DFT (r2SCAN) run on CaBeVN3 [P21] finished: calculated direct gap Eg^dir = 2.13 eV
r2SCAN+U run on Cs3NiO2(CO3) [P-1] (remark: the magnetic order is undecided) finished: highest magnetic moment on any atom = 0.83 Bohr magnetons, magnetization = 0.05 T, min(E_non-FM) − EFM = 0.0 meV per magnetic atom
r2SCAN+rVV10 run on antiperovskite Mg3AsN finished: calculated density = 3.64 g/cm^3, energy above the convex hull of competing phases = -49 meV per atom, cohesive energy Ec = 3.58 eV per atom
DFT (r2SCAN) run on HfRuTe [F-43m] finished: calculated density = 11.02 g/cm^3, energy above the convex hull of competing phases = 65 meV per atom, cohesive energy Ec = 5.70 eV per atom
DFT-PBE run on Li2PSe3 [P-31m] finished: ΔEf = -0.7 eV per atom
DFT-PBE run on GaAl(BO3)2 [R-3] finished: calculated density = 4.17 g/cm^3, energy above the convex hull of competing phases = 18 meV per atom, cohesive energy Ec = 6.12 eV per atom
DD-r2SCANH with spin-orbit coupling run on IrTeBr [P3m1] finished: calculated energy gap = 1.7 eV
DFT (r2SCAN) run on Hf4Ir7Ge6 [Im-3m] finished: ΔEf = -0.8 eV per atom
r2SCAN+rVV10 run on marcasite-type manganese diantimonide finished: ΔEf = -0.1 eV per atom
DFT (r2SCAN) run on KNaNi2F6 [Pmn21] finished: ΔEf = -2.6 eV per atom
DFT (r2SCAN) run on Na2ZnH4 [I-4] finished: shear modulus of elasticity = 5.1 GPa, elastic modulus = 14 GPa
r2SCAN+rVV10 run on RbCdSb [P4/nmm] finished: V/N = 34 Å^3/atom
r2SCAN+rVV10 run on Cu2Pt3S4 [P21/c] finished: magnetization M = 0.0 μB/atom
DFT (r2SCAN) run on NaLiV2O6 [C2], no spin finished: ΔEf = -2.5 eV per atom
DFT (r2SCAN) run on brannerite-type thorium titanate finished: V/N = 13 Å^3/atom; vs experiment: volume = 12.84 Å³/atom (diffraction)
a study of an altermagnet's splitting in HSE06 (with r2SCAN+rVV10's k-mesh correction) run on BaRu2O7 [C2] finished: HSE06 mean altermagnetic band splitting = 0.071 eV